Computed values

DFT (r2SCAN) predicts that HfAuAl in F4̄3m, cubic (remark: doubtful: two programs disagree under PBEsol) has a harmonic average of the effective mass of holes over crystal directions of 0.940 mₑ.

DFT (LDA) predicts that HfRhPtAu in Pmmm, orthorhombic has a bulk modulus B_0 of 260 GPa.

PET-OMat-S+D3(BJ) (machine-learned potential) gives CuHg₂AlS₄ in I4̄2m, tetragonal an E_f of -0.52 eV/atom.

MACE-MPA-0 (machine-learned potential) gives HfNb₂V₃N₆ in P312, trigonal a polycrystalline shear modulus in the Voigt-Reuss-Hill approximation of 107.4 GPa, a Hill Young's modulus E_H of 285.2 GPa, a second-order elastic constant C11 of 410.2 GPa, a second-order elastic constant C12 of 178.7 GPa, a second-order elastic constant C13 of 210.6 GPa and a second-order elastic constant C33 of 471.3 GPa.

PET-OMat-S (machine-learned potential) predicts that Sc₅Co₄Cu in P4/mmm, tetragonal has a volume per atom of 15.6 A^3/atom.

WC predicts that Y2Au2Al in Cmmm has a DOS within ~0.2 eV of E_F of 0.636 states/eV per atom.

hybrid DFT (HSE06) gives BeMn₂O₃ in Imm2, orthorhombic (remark: not the ground state) an E_f of -2.06 eV/atom.

PBEsol+DMFT predicts that LaCuNiP₂ in I4̄m2, tetragonal has a long-time d-shell moment in the paramagnet (maximum over sites) of 0.041 μ_B, a largest instantaneous d-shell magnetic moment of 0.985 μ_B and a quasiparticle mass enhancement of 1.101.

DFT (r2SCAN) predicts that rhombohedral BaTiO₃ (uniaxial strain ∥ [112̄0]: +2.25%, transverse dimensions constant) has a static relative permittivity of 34.2. As measured, unstrained BaTiO3 (trigonal, R3m) has a static permittivity of 500 (173 to 203 K, approximate, below 1e8 Hz).

DFT (LDA) predicts that ZnIr₂Se₄ in Fd3̄m, cubic has a volume per atom of 20.0 A^3/atom.

mBEEF predicts that Y₂O₂ClI in P4mm, tetragonal has an E_f of -3.23 eV/atom.

DFT (r2SCAN) predicts that WPt2 in Immm (at 8 GPa) has a distance from Pt to its farthest first-shell neighbor of 2.789 angstrom and a volumetric change of -2.375 %.

WC predicts that NbTaV in Imma, orthorhombic (remark: doubtful: it includes the strain energy of another functional's geometry) has an E_f of 0.09 eV/atom.

DFT-PBEsol predicts that TaGeSi in Fdd2, orthorhombic has an electron-phonon resistivity at 300 K of 28.2 uOhm cm. As measured, TaGeSi (P6222) has a resistivity of 60 μΩ cm (298 K).

hybrid DFT (HSE06) predicts that NbZr₂Zn₃ in P4/mmm, tetragonal has a calculated E_gap of 0.00 eV.

PET-MAD-S 1.6 (machine-learned potential) gives In₃PAsN in Imm2, orthorhombic an E_f of -0.15 eV/atom.

r2SCAN+D3(BJ) predicts that hcp Au (-0.5% strain applied along the [112̄0] axis) has a DOS within ~0.2 eV of E_F of 0.276 states/eV per atom and a Fermi velocity averaged over the Fermi surface of 14.01 10⁵ m/s.

hybrid DFT (HSE06) gives Sn₂HfGeAs₄ in Cm, monoclinic a calculated minimum vertical band gap of 1.185 eV.

HSE12s gives Sc₂CuAl₃ in Cm, monoclinic a DOS within ~0.2 eV of E_F of 0.578 states/eV per atom.

MACE-MPA-0 (machine-learned potential) predicts that Ba₆MgZnO₈ in R32, rhombohedral has a polycrystalline shear modulus in the Voigt-Reuss-Hill approximation of 31.51 GPa, a Hill Young's modulus E_H of 81.76 GPa, a maximum zone-centre vibrational frequency of the computational cell of 615.4 cm^-1, a mixing energy relative to Ba₃ZnO₄ and Ba₃MgO₄ in the R3̄c structure of 0.710 meV/atom, a polycrystalline Poisson's ratio ν (Hill average) of 0.297 and a longitudinal sound velocity v_l (polycrystalline) of 4.444 km s⁻¹.

DFT (LDA) gives GaBNP in Pmc2₁, orthorhombic (-2.4% strain applied along the [100] axis) a calculated minimum vertical band gap of 0.497 eV.

vdW-DF-cx gives Cu₈Al in I4/mmm, tetragonal a DOS within ~0.2 eV of E_F of 0.302 states/eV per atom.

WC gives beta-HgS in F-43m (+2% biaxial strain in the (001) plane) (remark: doubtful: the pseudopotential, basis or grid may have caused an error; without LO-TO splitting) an ω_max(Γ) of 212 cm^-1. When HgS (F-43m) is measured, the highest zone-centre phonon is 177 cm⁻¹ (film, optical spectra).

DFT (LDA) gives Pt3Rh in P-6m2 a volume per atom of 14.4 A^3/atom.

DFT-PBEsol gives Zn2SSe in P3m1 (+1% biaxial strain in the (0001) plane) a calculated E_gap of 1.45 eV.

PET-MAD-S 1.6 (machine-learned potential) gives Y₂InSe in R3̄m, rhombohedral (remark: without LO-TO splitting) an ω_max(Γ) of 201 cm^-1.

DFT (r2SCAN) predicts that Zr₈Pt₂AgAu in I4/mmm, tetragonal ((100) in-plane biaxial strain of -0.8%) has a frequency of the lowest Γ-point optical mode (negative values denote imaginary frequencies) of 42.58 cm^-1.

optB88-vdW gives MgPb₃Sn₂Te₆ in P3m1, trigonal a calculated E_gap of 0.52 eV.

SCAN+rVV10 predicts that HfTa2W3C6 in P4mm (on the lattice of HfTa2Nb3C6) has a DOS within ~0.4 eV of E_F of 0.401 states/eV per atom.

MS-PBEl predicts that AlAsO4 in I-4 (+3% biaxial strain in the (001) plane) has a ΔE vs. the undeformed cell of 2.808 meV/atom and a mean in-plane stress σ_∥ (positive = tensile) of 1.095 GPa.

DFT-PBEsol predicts that Ge₃Si in P4̄m2, tetragonal (under 4 GPa) has a harmonic average of the effective mass of holes over crystal directions of 0.113 mₑ.

PET-MAD-S 1.6 (machine-learned potential) predicts that BeHgGe2As4 in I-42m has a volume per atom of 22.5 A^3/atom.